First-principles data

Calculations on Ge5Si3 (P3m1) (-2.4% strain along [11-20], no Poisson relaxation) with DFT (PBEsol) yield a mean distance to the nearest neighbour of 2.383 Å, a shortest distance from Ge to its first shell of neighbours of 2.385 Å and a longest distance from Ge to its first shell of neighbours of 2.459 Å. With DFT (PBE), we obtain for GaAlAsSb (R3m) an energy of formation of -0.28 eV/atom. With PBE+D3(BJ), we obtain for WMoS3Se (P3m1) (biaxially strained by +1% in the (0001) plane) a hole mass (harmonic mean over directions) of 0.686 m_e, an energy relative to the unstrained cell of 3.022 meV/atom and a mean in-plane stress, positive in tension of 2.654 GPa. Measurements on unstrained AlCu (C2/m) find a volume of 14.03 Å³/atom (diffraction). With DFT (PBE), we obtain for AlCu (R-3m) (biaxially strained by +1% in the (10-10) plane) a volume of 14.1 Å³/atom. Calculations on Ba2TiSnO6 (P4/mmm) (-0.8% biaxial strain in the (100) plane) with rigid-ion Morse (force field) yield a volume of 13.3 Å³/atom. With DFT (PBEsol), we obtain for Co2NiCu2 (Imm2) (ε_biax = +1% in the (010) plane, all other strains zero) a net moment of 0.77 μB/atom. Calculations on LaLuSc2O6 (P-3m1) (+0.5% biaxial strain in the (0001) plane) with LAK yield a hole mass (harmonic mean over directions) of 2.093 m_e. Calculations on rock-salt SrS (Fm-3m) (+2% uniaxial strain along [001]) with DFT (PBEsol) yield a lowest optical phonon at the zone centre (negative if imaginary) of 151.8 cm⁻¹. With LDA+SOC, we obtain for TaWAs2 (Pmm2) (ε_biax = -3.6% in the (100) plane, all other strains zero) a density of states within about 0.2 eV of the Fermi level of 0.374 states/eV per atom and a mean Fermi velocity of 4.309 10⁵ m/s. With DFT (r2SCAN), we obtain for ZrTiN2 (P4/mmm) a volume of 11.0 Å³/atom. Calculations on InGaAl2O6 (Cm) (biaxially strained by +4.5% in the (100) plane) with DFT (PBEsol) yield a mean electron mass of 0.28 m_e. With DFT (PBEsol), we obtain for Mg3CdZn2O6 (Cm) (uniaxial [010] strain of -3%) (remark: doubtful: the differences between the cells may be largely numerical noise or rounding) a hole mass (harmonic mean over directions) of 0.915 m_e.